Simulation summary

1. Mn6AuAlC2 (No. 123): DFT-PBE calculated E_gap 0.00 eV
2. Sn2S3Se (No. 156), biaxially strained by +1% in the (0001) plane, cell otherwise fixed: PBE0@PBE calculated E_gap 2.08 eV
3. TaVSe2 (No. 166): DFT (LDA) (remark: doubtful) calculated E_gap 0.00 eV
4. HfPtS4 (P2/m), +2% biaxial strain in the (100) plane: PBE+D3(BJ) calculated E_gap 0.51 eV
5. GaAl2BN4 (Pmm2): PBE+D3(BJ) calculated E_gap 1.96 eV
6. AlBN2 (P3m1), -3.6% biaxial strain in the (0001) plane, other dimensions held: DFT (LDA) calculated E_gap 3.56 eV
7. TaTiSi (No. 153): DFT-PBEsol calculated E_gap 0.00 eV
8. ZrTi2TaSi8 (No. 21): DFT-r2SCAN calculated E_gap 0.00 eV
9. aurous sulfide (Au2S) (No. 224), 1.5 GPa: DFT-PBEsol calculated E_gap 1.93 eV
10. Cr2AlNbSe6 (R3): DFT-HSE06 calculated E_gap 0.00 eV
11. SnSiO4 (No. 7), (001) plane strained biaxially by +3%: HSE06@PBE calculated E_gap 5.00 eV
12. W2MoS4Se2 (P3m1), -2% uniaxial strain along [0001]: DFT (LDA) calculated E_gap 0.54 eV
13. SnBi2Sb2Te7 (No. 156), (0001) plane strained biaxially by +1.6%: PBE0@PBE (remark: doubtful: the step to a band edge, which was taken from another method's bands, may not hold here) calculated E_gap 0.68 eV
14. BiVAs2Cl2 (No. 187): PBE+D3(BJ) calculated E_gap 0.00 eV
15. sodium chromium oxide (NaCrO2) (No. 12): DFT-HSE06 calculated E_gap 4.65 eV
16. GaAs (F-43m), on the lattice of GaP: DFT-HSE06 calculated E_gap 1.85 eV; vs expt.: unstrained GaAs (cubic, F-43m): band gap = 1.4 eV (298 K)
17. CdZnSe2 (No. 156), uniaxial [0001] strain of +0.5%: PBE+D3(BJ) calculated E_gap 0.63 eV; vs expt.: unstrained CdZnSe2 (alloy, F-43m): band gap = 2.1 eV (experimental value quoted from Adachi's 2009 compilation)
18. Ag3In3Sn2 (No. 25), 2 GPa: TPSS calculated E_gap 0.00 eV
19. HfMoN (No. 6): DFT-PBEsol calculated E_gap 0.00 eV
20. Al3PAs2 (No. 156): DFT-PBEsol calculated E_gap 1.26 eV
21. Mg2PdZn (No. 123), uniaxial [110] strain of -3%: DFT (LDA) calculated E_gap 0.00 eV
22. aluminium (Al), ε = +2% along [111], all other strain components zero: DFT-r2SCAN calculated E_gap 0.00 eV; vs expt.: unstrained Al (Fm-3m): band gap = 0 eV (a metal, no gap)
23. Ta3PtSi4 (Pm): DFT (LDA) calculated E_gap 0.00 eV
24. GeSiO4 (Cmmm), +0.75% biaxial strain in the (001) plane: mBJ calculated E_gap 4.20 eV